Calculations on a C49 TiSi2(001) slab (5.3 Å film) with PET-MAD-S 1.6 (machine-learned potential) yield a surface energy of 1.94 J/m2. Calculations on carbon on the nitrogen site (CN) (site 2 of 2) in δ-MoN (No. 186) (1 in 16) with DFT-PBE yield a lattice constant a of 5.755 Å, a lattice constant c of 5.666 Å, a mean distance from the doped site to its 6 nearest neighbours of 2.167 Å and a change in volume per atom of 0.179 %. With DFT-PBE, we obtain for In2AlAsN2 (Cm) an energy of mixing from In2AlN3 and In2AlAs3 in the Cmc21 structure of 170.2 meV/atom. With DFT-PBEsol, we obtain for Zr2SiGeO8 (No. 82) a highest zone-centre vibration of the computed cell of 841.0 cm⁻¹ and an energy of mixing from ZrGeO4 and ZrSiO4 in the I41/a structure of 4.706 meV/atom. With DFT-PBE, we obtain for a sheet of P (under +0.8% of biaxial strain in its plane) an ionization energy of 5.07 eV. Experiment gives CuI (F-43m) an electron affinity of 3 eV. Calculations on an atomically thin sheet of copper iodide CuI (No. 156) (1 layer) with PBE+D3(BJ) yield an electron affinity of 2.69 eV. With GLLB-SC, we obtain for an atomically thin sheet of ordered GaSe0.5S0.5 (No. 156) (2 layers) a mean electron effective mass of 0.47 m_e. Calculations on the niobium hydride NbH (No. 139) with DFT-PBEsol yield a formation energy of -0.23 eV/atom. Calculations on the (110) surface plane of Pt-Ni-Cu-Al compound PtNiCuAl3 (No. 99) (8.4 Å film) with DFT-PBEsol yield a density of states within about 0.2 eV of the Fermi level of 0.343 states/eV per atom. With DFT-r2SCAN, we obtain for ordered TiSi0.5Ge0.5 (No. 51) a lattice constant a of 6.379 Å, a lattice constant b of 3.561 Å and a lattice constant c of 6.168 Å. With SevenNet-l3i5 (machine-learned potential), we obtain for the (010) surface plane of hafnium palladium silicide HfPdSi (No. 62) (3.9 Å film) a surface energy of 1.80 J/m2. Measurements on Tc (P63/mmc) find a work function of 4.58 eV (polycrystal). With DFT-PBEsol, we obtain for the (10-10) surface of hcp Tc (P63/mmc) (7.1 Å film) a work function of 4.63 eV. With DFT (LDA), we obtain for a NbPSe(001) slab (No. 71) (6.2 Å film) (remark: doubtful: it includes the strain energy of another functional's geometry) a surface energy of 1.38 J/m2. Calculations on AlGaAs2 (Cm) with DFT (LDA) yield a shortest distance between two atoms of 2.433 Å. With PW91, we obtain for the magnesium lead phosphide Mg2PbP2 (No. 115) a density of states within about 0.4 eV of the Fermi level of 0.406 states/eV per atom. Calculations on the gallium aluminum bismuth arsenide GaAlBiAs (No. 24) with DFT-PBEsol yield a mean distance from As to its 4 nearest neighbours of 2.485 Å. With PBEsol+D3(BJ), we obtain for the calcium lead iodide CaPb3I8 (No. 164) a shear modulus (Hill average) of 10.54 GPa, a Young's modulus (Hill average) of 27.66 GPa, an elastic constant C11 of 37.91 GPa, an elastic constant C12 of 13.43 GPa, an elastic constant C13 of 20.23 GPa and an elastic constant C33 of 37.82 GPa. Calculations on a thin (11-20)-oriented layer of magnesium telluride MgTe (about 9 Å thick) with DFT-PBE yield an electron affinity of 3.16 eV. Experiment gives ZrC (Fm-3m) a formation enthalpy of -196.65 kJ/mol, or -1.0191 eV/atom (298 K). With PET-MAD-S 1.6 (machine-learned potential), we obtain for ZrC (R3m) a formation energy of -0.68 eV/atom. Calculations on TaWS2Se2 (No. 187) with DFT (LDA) yield a computed band gap of 0.00 eV. With DFT (LDA), we obtain for a CSi3(11-20) slab (No. 156) (10.1 Å film) (remark: doubtful: it includes the strain energy of another functional's geometry) a surface energy of 0.75 J/m2. As measured, bulk HfSe2 (1T, P-3m1) has a smallest direct gap of 2.02 eV (reflectivity). With DFT-PBE, we obtain for a sheet of 1T-HfSe2 (P-3m1) (3 layers) a computed smallest direct gap of 1.389 eV. Calculations on a neutral Zn vacancy (next to 3 S and 1 Se) in Zn2SSe (R3m) (28-atom cell, from the pure elements) with DFT-PBEsol yield a formation energy of 3.58 eV. With DFT-PBEsol, we obtain for the (11-20) surface plane of indium scandium oxide InScO3 (No. 156) (8.4 Å film) a surface energy of 1.33 J/m2. With PET-OMat-S (machine-learned potential), we obtain for the (001) surface plane of Ta-Nb compound TaNb2 (No. 69) (21.1 Å film) a surface energy of 1.92 J/m2. Calculations on the lithium aluminum bromide LiAlBr4 (No. 65) with HSE06@PBE yield a computed band gap of 3.67 eV. When Bi2Se3 (R-3m) is measured, the band gap is 0.27 eV (tetradymite, 298 K). With HSE03, we obtain for α-Bi2Se3 a computed band gap of 0.46 eV. Calculations on the (010) surface of BiNbO4 (P2/c) (11.5 Å film) with DFT-PBE yield a mean distance to the nearest neighbour of 1.978 Å, a distance between the film's outermost nuclei of 10.37 Å and a shortest distance between two atoms of 1.817 Å. With DFT-PBEsol, we obtain for an atomically thin sheet of Pt4TeS3Se4 a formation energy of -0.37 eV/atom. In the lab, InN (P63mc) shows an electron affinity of 5.8 eV. With PBEsol+D3(BJ), we obtain for a wurtzite InN(10-10) slab (15.3 Å film) an electron affinity of 5.01 eV. Calculations on an atomically thin sheet of BiInSe2Te (No. 160) (3 layers) with r2SCAN+D4 yield a computed band gap of 0.50 eV. With DFT (LDA), we obtain for the (100) surface plane of Ru-Cu-Al compound RuCuAl4 (No. 97) (6.0 Å film) a work function of 4.23 eV.